DFT results

Calculations on tetragonal ZnRu3Nb8 in No. 123 with MACE-MPA-0 (machine-learned potential) (remark: without LO-TO splitting) yield a maximum zone-center phonon frequency (no LO-TO splitting) of 235 cm-1.
In experiments on NiNb2O6 (columbite, orthorhombic, Pbcn), the highest zone-centre phonon is 882 cm⁻¹ (powder, 300 K, micro-Raman). With SevenNet-0 (machine-learned potential), we obtain for orthorhombic nickel(II) niobate in No. 65 (remark: not the ground state; without LO-TO splitting) a maximum zone-center phonon frequency (no LO-TO splitting) of 782 cm-1.
With DFT (PBEsol), we obtain for ScNbO4 in Cmmm (+1.6% uniaxial strain along [100]) (remark: without LO-TO splitting) a maximum zone-center phonon frequency (no LO-TO splitting) of 775 cm-1.
Calculations on TaWMo2Co12 in P-6m2 with EAM (force field) (remark: without LO-TO splitting) yield a maximum zone-center phonon frequency (no LO-TO splitting) of 297 cm-1.